Simulation summary

crystal	symmetry	functional	remark	result	experiment
BaPt₃P	P4/nmm, no. 129	the learned potential PET-MAD, at its own relaxed structure and not DFT's	-	volume in a learned potential, at its own relaxed structure 19.42 Å³ per atom; formation energy in a learned potential, at its own relaxed structures -0.866 eV per atom; energy above rivals in a learned potential, at its own relaxed structures 58 meV per atom	-
Li₆ZnSi₃	P6̄m2, no. 187	r2SCAN+rVV10	-	density 1.98 g/cm³; energy above competing phases 48 meV/atom; cohesive energy 2.82 eV/atom; states at Fermi level 0.10 per eV per atom	-
Mg₂AsI	R3̄m, no. 166	r2SCAN+rVV10	-	density-of-states mass of the electrons 0.603 mₑ; electron mass in the lightest direction 0.26 mₑ; electron mass in the heaviest direction 0.29 mₑ; electrons' distance to the next band at their edge 1.74 eV; density-of-states mass of the holes 2.099 mₑ; hole mass in the lightest direction 0.457 mₑ	-
Ca₃Be₃W₂O₁₂	Ia3̄d, no. 230	r2SCAN	-	electronic permittivity 4.19; lowest optical vibration at Γ 90 cm⁻¹; highest vibration at Γ, with the longitudinal shift 893 cm⁻¹	-
KC₈	R3m, no. 160	r2SCAN+rVV10, for the best-conducting or the mean polarisation	-	energy of the lowest plasmon for the best-conducting or the mean polarisation 2.24 eV	-
Sr₈Al₁₂O₂₁Te₂	Cm, no. 8	r2SCAN	-	energy of formation -3.0 eV/atom	-
SrHfS₃	Cmcm, no. 63	r2SCAN+rVV10	-	net moment 0.0 μB/atom	-
α-Hg₂MoO₄	-	r2SCAN+rVV10	-	density-of-states mass of the electrons 0.95 mₑ; electron mass in the lightest direction 0.25 mₑ; electron mass in the heaviest direction 1.17 mₑ; electrons' distance to the next band at their edge 0.63 eV; density-of-states mass of the holes 1.42 mₑ; hole mass in the lightest direction 0.58 mₑ	-
Cs₂LiInF₆	Fm3̄m, no. 225	r2SCAN, of the electrons alone, at long wavelengths	-	refractive index 1.540; birefringence 0.000	-
BrCl	P3₁, no. 144	HSE06+D3	-	net moment 0.0 μB/atom	-
Li3BiO4	P42/mnm	r2SCAN	-	hole mass in the heaviest direction 4.56 mₑ; holes' distance to the next band at their edge 0.11 eV; electrons' least distance to the next band, among the states near their edge 0.48 eV; holes' least distance to the next band, among the states near their edge 0.00 eV; distance from the electrons' edge to the other spin's 0.00 eV; distance from the holes' edge to the other spin's 0.00 eV	-
zircon LuVO₄	-	r2SCAN	without LO-TO splitting	top optical phonon 922 cm-1	highest zone-centre phonon 901 cm⁻¹ (Raman)
Sr(OCN)2	Fdd2	HSE06	-	computed least direct gap 6.64 eV	-
K3Si3B2O10Cl	C2	HSE06	-	computed band gap 6.7 eV	-
CaNb₂O₆	Pbcn, no. 60	r2SCAN	-	electronic permittivity by r2SCAN 4.41	-
Si₂O₃Te	Ima2, no. 46	r2SCAN	-	Fröhlich coupling α of the electrons 1.06; binding of the electrons' large polaron 89.3 meV; Fröhlich coupling α of the holes 2.90; binding of the holes' large polaron 254.6 meV; mean energy of the longitudinal polar phonons 84 meV; electronic permittivity behind the polarons 3.02	-